r2SCANh gives KRbMg<sub>2</sub>Bi<sub>2</sub> in P4mm, #99 a calculated minimum direct band gap of 1.284 eV.

DFT-LDA predicts that Ra<sub>2</sub>SrHf<sub>2</sub>O<sub>7</sub> in I4/mmm, #139 has a calculated minimum direct band gap of 3.665 eV.

B1WC gives LaGaSe<sub>2</sub> in P2<sub>1</sub>, #4 ((001)-plane biaxial strain: +3%, cell clamped out of plane) a calculated minimum direct band gap of 1.516 eV.

HSE06 hybrid DFT gives KSiH3 in P21/m a calculated minimum direct band gap of 3.057 eV.

DFT-LDA gives CsK2RbAu2P2 in Pm (+2% biaxial strain in the (001) plane, other dimensions held) a calculated minimum direct band gap of 0.804 eV.

PBEsol+U gives NaZn2GaO4 in I-42m a calculated minimum direct band gap of 2.228 eV.

DD-r2SCANH+SOC predicts that RbNaZnS<sub>2</sub> in C2/c, #15 has a calculated minimum direct band gap of 4.540 eV.

r2SCANh+SOC predicts that In<sub>3</sub>Ga<sub>5</sub>P<sub>2</sub>As<sub>6</sub> in R3m, #160 (under 1 GPa pressure) has a calculated minimum direct band gap of 0.772 eV.

HISS predicts that thallium(I) orthovanadate in Imm2, #44 has a calculated minimum direct band gap of 4.113 eV.

r2SCAN meta-GGA gives CaSnP<sub>2</sub> in I-42d, #122 a calculated minimum direct band gap of 1.863 eV.

In the lab, unstrained Sb2SeTe2 (R-3m) shows a band gap of 0.34 eV (296 K, optical transmission). sX-LDA gives tetradymite-type Sb<sub>2</sub>SeTe<sub>2</sub> ([1-100], [0001] shear strain component = +6.75%) (remark: doubtful: the gap is so narrow that the bands may be crossed or inverted) a calculated minimum direct band gap of 0.053 eV.

HISS gives InGaY<sub>4</sub>P<sub>6</sub> in Cm, #8 a calculated minimum direct band gap of 0.668 eV.

HISS+SOC gives K<sub>2</sub>YBiS<sub>4</sub> in P2/m, #10 (uniaxial strain ε = +0.75% along [100]) a calculated minimum direct band gap of 2.614 eV, a strain energy E<sub>s</sub> of 0.366 meV per atom and a uniaxial normal stress (compression negative) of 0.595 GPa.

HSE06 hybrid DFT predicts that MgY2GeN4 in I-42m has a calculated minimum direct band gap of 3.147 eV.

HSE06 hybrid DFT predicts that Ga<sub>2</sub>Al<sub>2</sub>P<sub>3</sub>N in P3m1, #156 has a calculated minimum direct band gap of 0.233 eV.

sX-LDA gives Zn<sub>4</sub>SSe<sub>3</sub> in I-42m, #121 a calculated minimum direct band gap of 2.454 eV.

MS2 predicts that BaMg<sub>2</sub>Sb<sub>2</sub> in I4/mmm, #139 (lattice fixed to that of BaMg<sub>2</sub>Bi<sub>2</sub>) has a calculated minimum direct band gap of 0.784 eV.

HSE06 hybrid DFT predicts that BaCdCO<sub>3</sub>F<sub>2</sub> in P6<sub>3</sub>/m, #176 (lattice fixed to that of BaZnCO<sub>3</sub>F<sub>2</sub>) has a calculated minimum direct band gap of 5.709 eV.

r2SCANh gives LiYTe2 in I41/amd a calculated minimum direct band gap of 1.759 eV.

Experimentally, HfSe2 (1T, P-3m1) at ambient pressure has a smallest direct gap of 2.02 eV (reflectivity). evGW0@r2SCAN predicts that CdI2-type hafnium diselenide (under 1 GPa pressure) has a calculated minimum direct band gap of 2.451 eV.

HISS predicts that Ag<sub>2</sub>HgSiSe<sub>4</sub> in I-42m, #121 ([110], [001] shear strain component = +6.75%) has a calculated minimum direct band gap of 1.440 eV, a strain energy E<sub>s</sub> of 7.755 meV per atom and a τ of 1.425 GPa.

DD-r2SCANH gives Ag2Ga2SeSTe2 in P1 a calculated minimum direct band gap of 1.583 eV.

HSE06 hybrid DFT gives LaTeF in R-3m, #166 a calculated minimum direct band gap of 2.179 eV.

Measurements on Cd0.4Zn0.6O (alloy, wurtzite, P63mc) find an optical gap of 2.95 eV (direct, electrodeposited polycrystalline film, optical transmission). DD-RSH-CAM gives Cd<sub>2</sub>Zn<sub>3</sub>O<sub>5</sub> in Cm, #8 (uniaxial strain ε = +2.4% along [100]) a calculated minimum direct band gap of 2.420 eV.